* MgGe2Se5 in P2221: r2SCAN+rVV10 average volume per atom 26.9 Å3/atom
* ReTc3 in Pm-3n: GGA-PBEsol E_form 0.12 eV atom⁻¹
* Ag2TaNbTe5 in P1: r2SCAN+rVV10 average volume per atom 26.5 Å3/atom
* MnTe2 in Fd-3m: r²SCAN average volume per atom 28.0 Å3/atom [measured: MnTe2 (Pa-3): volume 27.89 Å³/atom (diffraction)]
* GaTa3N6 in P1: r²SCAN density 9.28 g cm⁻³, E_compound − E_competing phases 66 meV per atom, cohesive energy 6.63 eV atom⁻¹
* RbRaAs in F-43m: HSE calculated min. direct gap 1.81 eV
* Li2AgSiO4 in Pc: HSE calculated min. direct gap 1.45 eV
* CrNiSi2 in P21: r²SCAN average volume per atom 11.6 Å3/atom